First-principles data

Within SevenNet-l3i5 (machine-learned potential), the (101) surface of NaBi [P4/mmm] (8.5 Å film) is found to have an E_surf of 0.27 J/m^2.
Within DFT-PBEsol, the (100) surface plane of CaMnSi [P4/nmm] (film thickness 3.9 Å) is found to have a mean NN distance of 2.531 Å, a geometric slab thickness excluding atomic radii of 2.300 Å and a min. internuclear distance of 2.360 Å.
Sc incorporated on the Ta sublattice in TiTaW₂ [Pmmm] (substituted fraction x = 1/8) was studied in DFT-PBEsol, where its mean density of states in a window of roughly ±0.4 eV centred on E_F equals 1.070 states/eV per atom.
Within DFT-PBE, the (010) surface plane of Ta₂WCN₂ [Amm2] (film thickness 18.4 Å) is found to have an E_surf of 3.18 J/m^2.
tetragonal tungsten disilicide (-0.5% biaxial strain in the (001) plane) was studied in DFT (r2SCAN), where its mean density of states in a window of roughly ±0.4 eV centred on E_F equals 0.094 states/eV per atom.
A 2D form of Zr₃ClF₅ was studied in DFT-PBEsol, where its largest normal-mode wavenumber at the simulation cell's Brillouin-zone center equals 492.0 1/cm.
Within DFT-PBEsol, the (11-20) surface of GaAl2Sb3 [P3m1] (8.7 Å film) is found to have an E_vac − E_VBM of 4.77 eV.
Within DFT-PBE, Ta2O5 [Cmmm] is found to have an atomic volume of 14.1 Å³/atom. Experimentally, Ta2O5 (Pmmm) has a volume of 12.73 Å³/atom (diffraction).
Within DFT-PBE, a neutral Y vacancy in rock-salt YN [Fm-3m] (32-atom cell) (remark: doubtful: the moment doesn't fit the electron count, so bands are partly filled on this k-mesh) is found to have a cell spin magnetic moment of 1.791 μ_B and a largest local magnetic moment (spin contribution) of 0.212 μ_B.
Within HSE06@PBE, Mg₂ZnO₃ [P3̄m1] is found to have a calculated minimum vertical band gap of 5.092 eV.
Within DFT-PBEsol, Fe incorporated on the Ni sublattice (6-fold site) in LaNiZn [P31m] (substituted fraction x = 1/9) is found to have a ΔE_sub of 1.15 eV.
Within DFT (r2SCAN), Ti substituting for Sc in LiScCoH5 [P4/nmm] (1 in 4) is found to have a largest local magnetic moment (spin contribution) of 0.199 μ_B.
Within DFT-PBE, C incorporated on the As sublattice (site 2 of 4) in Ge₃As₄ [P31c] (substituted fraction x = 1/16) is found to have a calculated gap between the highest occupied and lowest unoccupied levels of 0.000 eV.
A neutral vacant Se site (site 1 of 4) in a sheet of SnGeBi₄Se₄Te₄ (supercell size: 28 atoms) was studied in DFT-PBEsol, where its thickness t measured between outermost atomic centres equals 10.72 Å, its average outward movement of the atoms coordinating the defect site equals -0.124 Å and its max. displacement of host atoms equals 0.248 Å.
Mg₈ZnCdO₁₀ [P2/m] was studied in MACE-MPA-0 (machine-learned potential), where its bulk modulus K equals 148 GPa.
Cd3SeS2 [Imm2] was studied in DFT (r2SCAN), where its conduction-band effective mass equals 0.13 m_e.
The (100) surface plane of Ag₂ZnSiSe₄ [I4̄] (film thickness 12.0 Å) was studied in DFT-PBE, where its calculated bandgap energy equals 1.20 eV.
The (100) surface of HfO2 [P42/nmc] (10.7 Å film) was studied in HSE06@PBE, where its calculated bandgap energy equals 5.55 eV. Experimentally, bulk HfO2 (monoclinic, P21/c) has a band gap of 5.7 eV.
FeSbAs [Pmn2₁] was studied in HSEsol (remark: doubtful: the step to a band edge, which was taken from another method's bands, may not hold here), where its calculated bandgap energy equals 0.93 eV.
A neutral vacant Li site (next to 8 Li) in β-lithium antimonide (supercell size: 32 atoms) was studied in DFT (LDA) (remark: doubtful), where its calculated widest DOS gap near the Fermi level E_F equals 0.785 eV. Experimentally, undoped Li3Sb (β, Fm-3m) has a band gap of 1.25 eV.
A (001)-cut slab of AlTaO₄ (aluminum tantalate) (about 10 Å thick, with tellurium in place of the outermost oxygen) was studied in DFT (LDA), where its E_vac − E_VBM equals 4.76 eV.
Within HSE06@PBE, the (010) surface plane of Li₂TaNbO₆ [Amm2] (film thickness 9.8 Å) is found to have a calculated minimum vertical band gap of 5.102 eV.
W₃Zr₂Si₄ [C2/m] was studied in DFT (r2SCAN), where its density ρ equals 9.856 g/cm3, its mean NN distance equals 2.615 Å, its unit-cell parameter a equals 12.87 Å, its lattice parameter b equals 4.669 Å, its unit-cell edge length c equals 4.956 Å and its lattice parameter β (conventional cell) equals 106.7 degrees.
Ga incorporated on the Zn sublattice in ScZnAlO₄ [R3m] (substituted fraction x = 1/4) was studied in PET-OMat-S+D3(BJ) (machine-learned potential), where its ΔE_sub equals 0.45 eV.
Within DFT-PBE, the (100) surface of CsO3Cl [Pmn21] (6.6 Å film) is found to have a mean NN distance of 1.840 Å, a geometric slab thickness excluding atomic radii of 5.317 Å and a min. internuclear distance of 1.503 Å.
Ga₄SeS₂Te₃ [Cm] was studied in PBE+D3, where its calculated bandgap energy equals 0.00 eV.
A neutral vacant Te site (3-fold site) in MnBi₂Te₄ [R3̄m] (+3% biaxial (0001) strain, 28-atom supercell, elemental reference states) was studied in PET-OMat-S (machine-learned potential) (remark: doubtful: it includes the strain energy of another functional's geometry), where its E_form equals 1.35 eV.
Within DFT (LDA), Co₂Ni₂GeSi₃ [Pm] (remark: doubtful: the cell and its end members may not have kept one structure) is found to have an E_mix (ref. Ni₄GeSi₃ and Co₄GeSi₃, both Pm) of -17.07 meV per atom.
Within rVV10, a neutral Br-on-Pb antisite (site 2 of 3) in PbBr₂ (lead bromide) [P3m1] (supercell size: 36 atoms) is found to have a calculated widest DOS gap near the Fermi level E_F of 1.117 eV and a calculated gap between the highest occupied and lowest unoccupied levels of 0.000 eV. Experiment gives undoped PbBr2 (Pnma) a band gap of 4.1 eV (8 K, two-photon excitation spectroscopy).
A neutral Cr-on-Ta antisite in CrTaO₄ (chromium tantalate) [Cmmm] (24-atom supercell at -3% (001) epitaxial strain, {001} in tetragonal indexing) was studied in DFT-PBE, where its cell spin magnetic moment equals 13 μ_B and its largest local magnetic moment (spin contribution) equals 2.553 μ_B.
The (110) surface plane of rock-salt titanium carbide (film thickness 10.7 Å) was studied in DFT-PBEsol, where its vacuum work function equals 4.11 eV. In experiments on the (110) surface of TiC (Fm-3m), the work function is 3.7 eV ((110) face).
Within DFT-PBEsol, the (001) surface plane of IrO₂ (iridium oxide) [P4₂/mnm] (film thickness 4.7 Å) is found to have an E_surf of 2.92 J/m^2.